compound & symmetry & case & theory & remark & result & expt. \\
\hline
MgZnTe$_{2}$ & #31 & - & HSE06 & - & calculated least direct gap 2.70 eV; calculated band gap with spin-orbit coupling 2.42 eV & - \\
Ir$_{5}$Sn$_{7}$ & #107 & - & r2SCAN & - & density 12.44 g/cm³; energy above competing phases 3 meV/atom; cohesive energy 5.14 eV/atom; states at Fermi level 0.35 per eV per atom & - \\
BaDy$_{2}$O$_{4}$ & #62 & (302) slab & r2SCAN & - & surface energy 1.15 J/m2 & - \\
Ba$_{2}$Rh$_{3}$ & #164 & - & r2SCAN & - & density 5.98 g/cm³; energy above competing phases 36 meV/atom; cohesive energy 4.25 eV/atom; states at Fermi level 1.39 per eV per atom & - \\
antiperovskite Pr3InN & Pm-3m & - & r2SCAN & - & volume 26.2 Å³/atom & volume = 25.14 Å³/atom (diffraction) \\
V2FeSi & Ama2 & (111) surface & r2SCAN & - & surface energy 2.60 J/m2 & - \\
dichromium phosphide & #189 & - & r²SCAN+rVV10 & - & net moment 0.32 μB/atom & - \\
LuBi$_{15}$Nb$_{16}$O$_{64}$ & #1 & - & r2SCAN & - & density 7.38 g/cm³; energy above competing phases 14 meV/atom; cohesive energy 5.73 eV/atom & - \\
InGaAlSb$_{3}$ & #44 & (116) slab & r²SCAN+rVV10 & - & surface energy 0.65 J/m2 & - \\
Zr$_{4}$VNi$_{4}$P$_{4}$ & #87 & - & r2SCAN & - & share of the equilibrium shape on {001} 3.3 % & - \\
CaHo$_{2}$ZrN$_{4}$ & #42 & - & r2SCAN & 4f moments left out & net moment 0.00 μB/atom & - \\
Cu$_{8}$Sn$_{3}$TaS$_{12}$ & #1 & - & B3LYP & - & energy of formation -0.50 eV/atom & - \\
Cr$_{4}$Sn$_{3}$(BP$_{3}$O$_{12}$)(PO$_{4}$)$_{5}$ & #8 & - & r²SCAN+U & - & energy of formation -2.25 eV/atom & - \\
NiAu8Sc7S16 & C2/m & - & r²SCANh & - & calculated band gap 0.37 eV & - \\
In2GeSe & I-42d & neutral Ge vacancy, Ge-rich & r²SCAN+rVV10 & - & defect formation energy 2.09 eV & - \\
Sn3Se4 & R-3m & - & r2SCAN & - & bulk modulus 28 GPa & - \\
Cu2Co3Ce & P6/mmm & - & r2SCAN & - & shear modulus 55 GPa; Young's modulus 145 GPa & - \\
La$_{4}$Re$_{6}$O$_{19}$ & #197 & - & r2SCAN & - & shear modulus 66 GPa; Young's modulus 171 GPa & - \\
Nb$_{3}$N$_{2}$ & #167 & neutral N vacancy ($\mathrm{V_{N}}$), N-rich conditions & r2SCAN & - & defect formation energy 2.68 eV & - \\
scheelite-type praseodymium orthoarsenate & - & - & the study of doping limits (r²SCAN, against HSE06's band edges) & - & n-type doping limit below the conduction-band bottom 1.19 eV; p-type doping limit above the valence-band top 1.42 eV & - \\
Mg3MoO6 & R3 & - & HSE06 with spin-orbit coupling where it matters, at 300 K & - & density-of-states mass of the electrons in HSE06 6.23 mₑ & - \\
Mg$_{3}$CdTe$_{4}$ & #215 & - & HSEsol & - & calculated least direct gap 2.69 eV; calculated band gap with spin-orbit coupling 2.40 eV; density 4.34 g/cm³; energy above competing phases 2 meV/atom & Mg3CdTe4 (alloy, F-43m): band gap = 2.8 eV (film) \\
Nb$_{5}$B$_{6}$ & #65 & dilute Cu dopant & r2SCAN & - & heat of solution of Cu 1.36 eV; heat of solution of Cu at saturation 1.36 eV; change of volume by one atom of Cu 7.8 Å³; excess of the heat at saturation over that from the element 0.00 eV & - \\
AgGe$_{2}$Te$_{3}$ & #71 & (103) slab & BEEF-vdW, on RPBE's structures & - & adsorption energy of O by BEEF-vdW 1.08 eV & - \\
Hf$_{2}$NbC$_{2}$ & #15 & Zn at an interstitial site ($\mathrm{Zn_{i}}$) & r2SCAN & - & binding energy of one added Zn atom -2.03 eV; voltage for one added Zn atom -1.01 V; volume that one added Zn atom takes up 13.0 Å³; change of the cell's net moment with one Zn atom added 0.00 μB & - \\
Zn$_{3}$Al$_{2}$Te$_{6}$ & #5 & - & the study of doping limits (r²SCAN+rVV10, against HSE06's band edges) & - & p-type doping limit above the valence-band top 0.33 eV; n-type doping limit below the conduction-band bottom 0.84 eV & - \\
Nb4AlC3 & P63/mmc & dilute F solute & r2SCAN & - & heat of solution of F on C's site -2.75 eV; heat of solution of F on C's site at saturation 2.24 eV; change of volume by one atom of F on C's site 4.4 Å³ & - \\
Ba$_{24}$TiSi$_{7}$O$_{40}$ & #119 & - & r²SCAN0 & - & volume 16.6 Å³/atom & - \\
β-carborundum & - & - & HSE06 & - & net moment 0.00 μB/atom & - \\
PrPaO$_{4}$ & #141 & - & r2SCAN & - & bulk modulus 200 GPa & - \\
HgCd$_{2}$S$_{3}$ & #9 & C on the S site ($\mathrm{C_{S}}$) & the study of a defect (r²SCAN+rVV10, along one configuration coordinate) & - & defect's Huang-Rhys factor 251.2 & - \\
Ag$_{8}$BiRh$_{7}$S$_{16}$ & #8 & - & HSEsol & - & net moment 0.00 μB/atom & - \\